Simulation summary

With PET-MAD-S 1.6 (machine-learned potential), we obtain for Cs2Ta2TeSSe4 [P1, no. 1] a volume of 32 Å³ per atom. With DFT-PBEsol, we obtain for LuCuOTe [P4/nmm, no. 129] a volume of 17 Å³ per atom. With DFT-PBEsol, we obtain for half-Heusler ScPtSn a volume of 21 Å³ per atom. In experiments on ScPtSn (P-62c), the volume is 19.13 Å³/atom (diffraction). With DFT-PBEsol, we obtain for BaLaAuO4 [I4mm, no. 107] a volume of 16 Å³ per atom. Calculations on KInMo2O8 [P-3m1, no. 164] with DFT-PBEsol yield a volume of 18 Å³ per atom. Measurements on KInMo2O8 (Pnma) find a volume of 15.81 Å³/atom (diffraction). With PET-OMat-S+D3(BJ) (machine-learned potential), we obtain for InAl4N5 [R-3m] (+0.8% biaxial strain in the (0001) plane) a volume of 9 Å³ per atom. With SOGGA, we obtain for MgLa2 [P4/mmm, no. 123] a volume of 31 Å³ per atom. Calculations on In2Ga2Se3Te [Cm, no. 8] (+1% isotropic strain within the (100) plane) with r²SCAN+rVV10 yield a volume of 29 Å³ per atom. With r²SCAN+D3(BJ), we obtain for ordered Zr0.25Ti0.75Si [Cm, no. 8] (uniaxial strain ε = -1% along [100]) a volume of 15 Å³ per atom. With N12, we obtain for Hf6ZnAg5 [Cmm2] a volume of 19 Å³ per atom. With MS-PBEl, we obtain for MAX-phase Ti2CGe (+1.5% isotropic strain within the (10-10) plane) a volume of 14 Å³ per atom. With DFT (LDA), we obtain for VTaGe4 [C2/m, no. 12] (under 10 GPa pressure) a volume of 14 Å³ per atom. Calculations on CaSeO4 [I-4, no. 82] with MACE-MPA-0 (machine-learned potential) (remark: doubtful: it relaxed to a cell whose proportions differ from the given one's by over 8%) yield a volume of 24 Å³ per atom. Calculations on V4Ni [C2/m, no. 12] with PET-OMat-S (machine-learned potential) yield a volume of 13 Å³ per atom. Calculations on In2GaAl2P5 [I-4m2, no. 119] with GFN1-xTB (tight binding) yield a volume of 23 Å³ per atom. With DFT-PBEsol, we obtain for Ca2MgTe3 [P-3m1, no. 164] a volume of 29 Å³ per atom. Calculations on Al2Si2O7 [C2/m, no. 12] with SevenNet-0 (machine-learned potential) yield a volume of 10 Å³ per atom. Calculations on ordered ZrS1.25Se0.75 [Pm, no. 6] with r²SCAN+D3(BJ)-ATM+SOC yield a volume of 24 Å³ per atom. With DFT-PBEsol, we obtain for BeCd2ZnSe4 [R3m, no. 160] a volume of 24 Å³ per atom. Calculations on CaZrBi2 [R-3m] (+2.4% uniaxial strain along [1-100]) with DFT-PBEsol yield a volume of 29 Å³ per atom. With DFT (r2SCAN), we obtain for fluorite-type CoSi2 [Fm-3m, no. 225] (uniaxial strain ε = -1% along [111]) a volume of 12 Å³ per atom. Measurements on unstrained CoSi2 (Fm-3m) find a volume of 12.87 Å³/atom (diffraction). Calculations on TiCoIrAl [Pmmm, no. 47] with DFT-PBEsol yield a volume of 13 Å³ per atom. Calculations on KVI3 [P63/mmc, no. 194] with MACE-MPA-0 (machine-learned potential) (remark: not the ground state) yield a volume of 39 Å³ per atom. With DFT-PBEsol, we obtain for Ga2Al2N3As [Pmm2, no. 25] a volume of 13 Å³ per atom.